Computed values

Formula, Symmetry, experimental value, Theory, Volume [Å³ per atom]
LiZnN, F-43m, volume = 9.67 Å³/atom (diffraction), PET-OMat-S (machine-learned potential), 10.0